DFT results

HfTaC2 (R-3m) (-2% biaxial strain in the (10-10) plane) was studied in DFT (PBEsol), where its volume equals 11.2 Å³ per atom.
Within hybrid DFT (HSE06), AuAgS4 (#13) is found to have a volume of 21.4 Å³ per atom.
Within DFT (PBEsol), Mn2N (#136) is found to have a volume of 9.4 Å³ per atom.
C3FN (#11) (at 3 GPa) was studied in r2SCAN+D3(BJ), where its volume equals 12.2 Å³ per atom.
W2CoIrSi2 (#166) was studied in DFT (PBEsol), where its volume equals 15.7 Å³ per atom.
Within DFT (r2SCAN), Hf2CSe MAX phase ((0001)-plane biaxial strain: +0.8%) is found to have a volume of 16.0 Å³ per atom.
Within DFT (PBEsol), Ca3V2O8 (#12) is found to have a volume of 12.8 Å³ per atom.
Within DFT (r2SCAN), Ni3AuIn2 (#191) is found to have a volume of 16.6 Å³ per atom.
Within HSE06+D3, C2H6N10O2 (P-1) (+1% biaxial strain in the (001) plane) is found to have a volume of 9.2 Å³ per atom. When unstrained C2H6N10O2 (P-1) is measured, the volume is 8.77 Å³/atom (298 K, diffraction).
Within OFR2, La3Pd4Ag4 (Immm) is found to have a volume of 21.4 Å³ per atom.
LaIr2In2 (#139) was studied in rev-vdW-DF2, where its volume equals 22.5 Å³ per atom.
Y6Cu6InGe2 (#12) (at 5 GPa) was studied in DFT (r2SCAN), where its volume equals 19.1 Å³ per atom.
Within DFT (r2SCAN), CrH3 (#221) is found to have a volume of 5.3 Å³ per atom.
MoPt4 (#87) was studied in DFT (r2SCAN), where its volume equals 15.2 Å³ per atom.
Within DFT (PBEsol), Zr3AlN (#63) is found to have a volume of 17.1 Å³ per atom.
Within r2SCAN+SOC, Ti6IrBi (#200) (at 1.5 GPa) is found to have a volume of 16.7 Å³ per atom.